Simulation summary

According to r²SCAN, D019 Ir₃W has an electronic density of states near the Fermi level (within about 0.4 eV) of 0.527 states/eV per atom.

At the PBEsol level, Co₄Fe₅WVTi in P1, No. 1 shows an electronic density of states near the Fermi level (within about 0.4 eV) of 1.249 states/eV per atom, a near-EF spin polarization of -18.67 %, a highest spin magnetic moment among all atomic sites of 1.141 Bohr magnetons and an energy of mixing ΔE_mix (reference states: TiVWCo₉ and TiVWFe₉, both in space group R3m) of 0.573 meV/atom.

According to PBEsol, the (11-20) surface of SrCu3 in R-3m (6.2 Å film) has a work function of 3.6 eV.

At the rev-vdW-DF2 level, the Si_In defect (site 2 of 2) in Al₃GaIn₂P₆ in Pm, No. 6 (1 in every 4 substituted) (remark: doubtful: it includes the strain energy of another functional's geometry) shows a ΔE_sub of 0.9 eV.

According to HSE06, the Ga_Al defect in sodium tetraiodoaluminate in I-4, No. 82 (1 in every 8 substituted) (remark: doubtful) has a c-axis lattice parameter of 11.12 Å.

At the r²SCAN level, RhMo in P4/mmm, No. 123 shows an electronic density of states near the Fermi level (within about 0.2 eV) of 0.497 states/eV per atom and a mean carrier speed at the Fermi energy of 7.470 10⁵ m/s.

According to rev-vdW-DF2, a 2D slab of Ge₄SSe₃ in Cmc2₁, No. 36 (2-layer slab) has a mean nearest-neighbor separation of 2.504 Å, a vertical height h between the lowest and highest atoms of 8.114 Å and an average layer spacing d_avg of 5.449 Å.

At the r²SCAN level, PtRb₂H₄ in P4₂/mnm, No. 136 shows a calculated largest spacing between adjacent energy levels near the Fermi level of 3.636 eV and a calculated E_LUMO − E_HOMO of 3.636 eV.

According to EAM (force field), a (1 1 0)-oriented surface of Cu₂PtCo₂ in Immm, No. 71 (8.4 Å thick film) has a surface energy of 2.1 J/m^2.

At the PBEsol level, ZnNdAsO in P4/nmm, No. 129 shows an a of 3.976 Å, a c-axis lattice parameter of 8.757 Å, a mass per unit volume of 7.210 g/cc, a mean nearest-neighbor separation of 2.417 Å and a minimum interatomic distance of 2.297 Å. In the lab, it shows a = 4.03, c = 8.949 Å (powder).

At the EAM (force field) level, a (1 0 0)-oriented surface of MoW₆ in Fmmm, No. 69 (7.9 Å thick film) shows a surface energy of 2.9 J/m^2.

At the HISS level, a (0 1 0)-oriented surface of AlGa₂BAs₄ in Cm, No. 8 (3.8 Å thick film) shows an electron affinity of 3.6 eV.